{"formula": "ScInAl2N4", "sg": "P3m1", "case": "(11-20) surface, 8.3 Å film", "xc": "DFT-PBE", "ionization energy [eV]": 4.78}
{"formula": "ZnMgPI(11-20) surface", "sg": "#156", "case": "slab thickness = 4.3 Å", "xc": "DFT-HSE06", "ionization energy [eV]": 6.07}
{"formula": "wurtzite AlSb", "sg": "P63mc", "case": "(11-20) surface, 8.7 Å film", "xc": "DFT-r2SCAN", "ionization energy [eV]": 5.31, "experiment": "AlSb (phase not stated): ionisation energy = 5.22 eV (photothreshold)"}
{"formula": "PbF2(001) surface", "sg": "#92", "case": "slab thickness = 6.0 Å", "xc": "DFT-r2SCAN", "ionization energy [eV]": 6.26}
{"formula": "monoclinic HfO2(001) surface", "case": "slab thickness = 7.9 Å", "xc": "HSE06@PBE", "ionization energy [eV]": 8.43}
{"formula": "LaLuO3", "sg": "P21/m", "case": "(010) surface, 3.8 Å film", "xc": "DFT-PBE", "ionization energy [eV]": 4.72}
{"formula": "PbSnSSe", "case": "neutral S-on-Se antisite defect in a sheet, periodic cell with 36 atoms", "xc": "DFT (LDA)", "remark": "doubtful", "ionization energy [eV]": 4.83}
{"formula": "TaScO4(100) surface", "sg": "#119", "case": "slab thickness = 7.8 Å", "xc": "DFT-PBEsol", "ionization energy [eV]": 7.10}
{"formula": "příbramite (CuSbSe2)", "case": "(010)-oriented surface, slab thickness = 10.1 Å", "xc": "DFT-PBE", "ionization energy [eV]": 4.94, "experiment": "CuSbSe2 (Pnma): ionisation energy = 4.88 eV (hydrazine solution-processed film)"}
{"formula": "ZrSiO4(100) surface", "sg": "#119", "case": "slab thickness = 7.4 Å", "xc": "DFT-PBEsol", "ionization energy [eV]": 5.83}
{"formula": "wurtzite GaSb(11-20) surface", "case": "slab thickness = 8.6 Å", "xc": "DFT-PBEsol", "ionization energy [eV]": 4.80, "experiment": "GaSb (F-43m): ionisation energy = 4.8 eV (photoemission threshold)"}
{"formula": "MoWSe4", "sg": "#59", "case": "2D sheet, 1-layer slab", "xc": "WC", "ionization energy [eV]": 5.24}
{"formula": "SnSi2N4", "sg": "P21/m", "case": "(010) surface, 6.1 Å film", "xc": "DFT-PBEsol", "ionization energy [eV]": 5.95}
{"formula": "CdCl2", "sg": "#166", "case": "2D sheet, layer count 2", "xc": "DFT-PBE", "ionization energy [eV]": 7.98}
{"formula": "Cd2SSe(11-20) surface", "sg": "#156", "case": "slab thickness = 8.6 Å", "xc": "PBE+D3(BJ)", "ionization energy [eV]": 5.97}
{"formula": "Al2GaPAs2(010) surface", "sg": "#44", "case": "slab thickness = 12.0 Å", "xc": "LAK", "ionization energy [eV]": 5.64}
{"formula": "CdCaS2O8(010) surface", "sg": "#38", "case": "slab thickness = 6.9 Å", "xc": "vdW-DF2", "ionization energy [eV]": 7.83}
{"formula": "Al3PAs2(010) surface", "sg": "#44", "case": "slab thickness = 12.0 Å", "xc": "DFT-PBE", "ionization energy [eV]": 5.41}
{"formula": "Mg3ZnO4", "sg": "R-3m", "case": "(11-20) surface, 4.5 Å film", "xc": "vdW-DF-C09", "ionization energy [eV]": 4.02}
{"formula": "InCuSe2(11-20) surface", "sg": "#160", "case": "slab thickness = 8.3 Å", "xc": "DFT-PBE", "ionization energy [eV]": 4.82, "experiment": "InCuSe2 (I-42d): ionisation energy = 5.65 eV (single crystal, (011) face, photoelectron spectroscopy)"}
{"formula": "lonsdaleite Ge(10-10) surface", "case": "film thickness: 3.5 Å, termination: H", "xc": "DFT-PBEsol", "ionization energy [eV]": 4.80}
{"formula": "Bi2O2Te(100) surface", "sg": "#139", "case": "slab thickness = 7.9 Å", "xc": "DFT (LDA)", "ionization energy [eV]": 4.45}
{"formula": "CdTeMoO6", "sg": "#113", "case": "2D sheet, layer count 2", "xc": "WC", "ionization energy [eV]": 7.90}
{"formula": "vacancy-ordered double perovskite PbCs2Cl6(111) surface", "case": "slab thickness = 18.8 Å", "xc": "PBE0@PBE", "ionization energy [eV]": 8.39}